DFT results

Ag$_3$CuNi$_2$Sn$_2$ (Pm), +2% [001] uniaxial strain, lateral dimensions fixed / DFT-r2SCAN (remark: doubtful: the average over energy may be far from the value at the Fermi level itself, and can even change the other way) / D(E) averaged from about 0.2 eV below to about 0.2 eV above E$_F$: 0.428 states/eV per atom
Ga3Al2P3As2 (R3m) / DFT (LDA) / cell length a: 3.888 Å / unit-cell parameter c: 47.65 Å / ρ: 4.041 g/cm^3 / mean distance to the closest neighbouring atom: 2.366 Å
Bi$_2$Sb$_4$Te$_9$ (P$\bar{3}$m1), (0001) plane strained biaxially by -4.5% / r2SCAN+D3(BJ) (remark: doubtful: the gap is so narrow that the bands may be crossed or inverted) / calculated minimum direct band gap: 0.497 eV
Sr$_2$HfSiO$_6$ (Fm$\bar{3}$m) / DFT-HSE06 / calculated minimum direct band gap: 5.926 eV
cubic perovskite BaTiO$_3$ / DFT-r2SCAN (remark: doubtful) / hole effective mass m$_h$* harmonically averaged over directions: 1.116 m₀
CuAu-ordered CuInSe$_2$, (001) plane strained biaxially by +2% / DFT-PBEsol / calculated E$_{gap}$: 0.00 eV [expt.: unstrained CuInSe2 (phase not stated): band gap = 1.04 eV (bulk)]
KI (Fm$\bar{3}$m), -1% [110] uniaxial strain / HSE06@PBE / calculated minimum direct band gap: 4.893 eV [expt.: unstrained KI (B1 (NaCl-type), Fm-3m): band gap = 6.2 eV]
Ga$_2$Al$_4$AsPSb$_4$ (P3m1), (0001) plane strained biaxially by -2.4% / DFT-PBE / strain energy per atom: 12.71 meV/atom / mean in-plane stress (negative in compression): -3.173 GPa
Sc$_5$NiN$_6$ (P$\bar{3}$m1) / DFT (LDA) (remark: doubtful) / D(E) averaged from about 0.4 eV below to about 0.4 eV above E$_F$: 0.284 states/eV per atom / spin polarization near the Fermi level: 57.50 %
InBSb$_2$ (R3m) / DFT-PBE / D(E) averaged from about 0.2 eV below to about 0.2 eV above E$_F$: 0.211 states/eV per atom / average band velocity magnitude at E$_F$: 4.583 10⁵ m/s
hexagonal CsCdBr$_3$, +1% [0001] uniaxial strain / PBE0 / calculated E$_{gap}$: 4.65 eV [expt.: unstrained CsCdBr3 (P63/mmc): optical gap = 4.1 eV (experimental value quoted from earlier work)]
wurtzite InN (P6$_3$mc) / r2SCAN+D3(BJ) (remark: doubtful: the gap is so narrow that the bands may be crossed or inverted) / calculated minimum direct band gap: 0.087 eV [expt.: band gap = 0.7 eV (wurtzite, 298 K, approximate)]
colquiriite LiCaAlF$_6$ / LDA+U / calculated E$_{gap}$: 7.89 eV [expt.: optical gap = 11.07 eV (VUV absorption edge at 112 nm)]
NiFe (R-3m) / DFT (LDA) (remark: doubtful: it includes the strain energy of another functional's geometry) / energy per atom referenced to the C2/m structure: 4.29 meV/atom
beta′-MgAg, (001) plane strained biaxially by +1.5% / DFT-PBE / minimum optical phonon frequency ω$_{min}$ at the Γ point (imaginary modes negative): 189.0 cm^-1
ThTc$_2$Si$_2$ (I4/mmm), (001) plane strained biaxially by +1.6% / DFT-r2SCAN / out-of-plane strain ε$_⊥$ for the (001) orientation: -2.039 %
BaCaSb4 (Pm), +1.6% biaxial strain in the (001) plane, other dimensions held / DFT-PBE / calculated E$_{gap}$: 0.00 eV
HgO (P3$_2$21) / MACE-MPA-0+D3(BJ) (machine-learned potential) / cell volume per atom: 16.8 Å^3/atom [expt.: HgO (Imm2): volume = 16.13 Å³/atom (diffraction)]
H$_2$TaVS$_6$ (R3) / DFT (LDA) / cell volume per atom: 14.6 Å^3/atom
Ag5CuSn2 (Pm), +2.4% biaxial strain in the (001) plane / DFT-r2SCAN / cell length a: 5.189 Å / b-axis length: 4.840 Å / unit-cell parameter c: 5.854 Å / ρ: 9.490 g/cm^3 / mean distance to the closest neighbouring atom: 2.882 Å / smallest first-neighbour distance of silver: 2.862 Å
AgBiSeTe (R3m) / rSCAN / hole effective mass m$_h$* harmonically averaged over directions: 0.288 m₀
TaVN2 (Imm2), -4.5% uniaxial strain along [010] / DFT-PBEsol / strain energy per atom: 54.97 meV/atom / longitudinal stress in uniaxial tension (+) or compression (−): -41.27 GPa
InAlO$_3$ (R32) / HSE06@PBE / calculated E$_{gap}$: 4.19 eV
TaRu$_2$Al (P4/mmm) / DFT-r2SCAN (remark: doubtful: it includes the strain energy of another functional's geometry) / formation enthalpy: -0.74 eV/atom